Calculated properties

Compound	Symmetry	experiment	Method	Calculated smallest direct gap [eV]
rutile hafnium dioxide	P4_2/mnm, no. 136	HfO2 (monoclinic, P21/c): smallest direct gap 5.61 eV (powder, 300 K, diffuse reflectance)	LAK	4.601